First-principles data

| Compound | Symmetry | Case | Theory | Remark | Result | lab value |
|---|---|---|---|---|---|---|
| BeGeP₂ | I4̄2d | - | HSE06 | - | computed least direct gap 1.93 eV | - |
| Zr₃Pt₄ | R3̄ | (43̄1̄1) surface | r²SCAN | perhaps lowered by a distortion | surface energy 1.71 J/m² | - |
| TmIrO₄ | P2₁/c | - | r²SCAN | 4f levels left out | computed least direct gap 0.21 eV; computed band gap with spin-orbit coupling 0.16 eV | - |
| La₃Re₂O₉ | P1̄ | - | r²SCAN | - | bulk modulus 144 GPa | - |
| Mg₂Al₇ | P3̄1m | - | PBEsol | - | density 2.51 g/cm³; energy above competing phases 25 meV/atom; states at Fermi level 0.42 per eV per atom | - |
| olivine-type NaHoGeO₄ | - | - | r²SCAN | - | formation energy -2.71 eV per atom | - |
| Cu₂MgGeSe₄ | Pmn2₁ | - | HSE06 | - | volume 22.9 Å³ per atom | - |
| Y2SiSe | I41/amd | - | r2SCAN+rVV10 | - | density 4.84 g/cm³; energy above competing phases 17 meV/atom; cohesive energy 5.60 eV/atom; states at Fermi level 0.14 per eV per atom | - |
| RaCa₂Pt | Cmcm | - | r2SCAN+rVV10 | - | formation energy -0.51 eV per atom | - |
| ZrSnO₄ | Cmmm | - | r²SCAN | - | depth of the self-trapped hole's level 1.45 eV; hole self-trapping energy 0.34 eV | - |
| SiSe | Pmna | - | r²SCAN | - | volume 27.9 Å³ per atom | - |
| Ca₂Pd₂Ga | C2/c | neutral Ca-site vacancy (V_{Ca}), Ca-rich | r²SCAN | - | formation energy 2.50 eV | - |
| B2 LiAg | - | - | r²SCAN | - | net magnetic moment 0.00 μB per atom | - |
| BaAl2O(BO3)2 | R32 | - | r²SCAN | - | elongation of the equilibrium shape 1; flatness of the equilibrium shape 1.32; share of the equilibrium shape on its main form of face 81 %; mean surface energy of the equilibrium shape 0.84 J/m²; formation energy of a 5 nm particle -2.949 eV per atom; sphericity of the equilibrium shape 0.843 | - |
| ZrMoO₄ | C2/m | - | vdW-DF-cx | - | formation energy -2.69 eV per atom | - |
| Pb₂BrClF₂ | P4mm | - | r2SCAN+rVV10 | - | formation energy -1.98 eV per atom | - |
| BiAuO2 | C2/c | - | r²SCAN | - | density 9.44 g/cm³; energy above competing phases 112 meV/atom; cohesive energy 3.60 eV/atom | - |
| Na3SrTa4O12 | Amm2 | (100) surface | r²SCAN | - | surface energy 1.20 J/m² | - |
| Rb₂Sn₂O₃ | R3̄m | - | HSE06+D3 | - | net magnetic moment 0.00 μB per atom | - |
| Fe₂Si₃ | P3̄m1 | isolated Sb impurity | r²SCAN | - | heat of solution of Sb 1.85 eV; heat of solution of Sb at saturation 1.85 eV; change of volume by one atom of Sb 9.1 Å³ | - |
| CdGa₄As₄Se | R3m | - | r²SCAN | - | formation energy -0.49 eV per atom | - |
| Sr3Al3Si2 | Cmcm | - | r²SCAN | - | shear modulus 37 GPa; Young's modulus 88 GPa | - |
| CaAl2O4 | P21/m | - | r²SCAN | - | density 3.63 g/cm³; energy above competing phases -11 meV/atom; cohesive energy 6.27 eV/atom | CaAl2O4 (orthorhombic): density = 2.98 g/cm³ (single crystal) |
| VMoC | P3m1 | - | r²SCAN | - | bulk modulus 260 GPa | - |
| Cu₂InGaTe₄ | I4̄ | - | an optimally tuned hybrid with spin-orbit coupling | - | computed band gap 1.06 eV | Cu2InGaTe4 (alloy, I-42d): band gap = 1.27 eV (film, optical absorption) |
| Pd2TlTe | Pbcm | - | r2SCAN+rVV10 | - | computed band gap 0.00 eV | - |
| PbAu3O6 | R-3 | - | r²SCAN | - | formation energy -0.27 eV per atom | - |
| NaCl-type HgPo | - | (100) surface | r²SCAN | - | work function 4.76 eV | - |
| MgHgSe₂ | Pmn2₁ | neutral Mg-site vacancy (V_{Mg}), Mg-rich | r2SCAN+rVV10 | - | formation energy 4.82 eV | - |
| Mg₄Te₃Se | P4̄m2 | (100) surface | HSE06, as a correction to r2SCAN+rVV10 | - | ionisation energy by HSE06 at the most stable face 6.37 eV; electron affinity by HSE06 3.21 eV | - |
| cubic perovskite SrZrO₃ | - | (110) surface | r2SCAN+rVV10 | may be polar | surface energy 3.82 J/m² | - |
| Cs2TiW3O12 | R-3m | - | HSE06 | - | computed band gap 3.85 eV | CsTi0.5W1.5O6 (alloy, Fd-3m): band gap = 3.5 eV (diffuse reflectance) |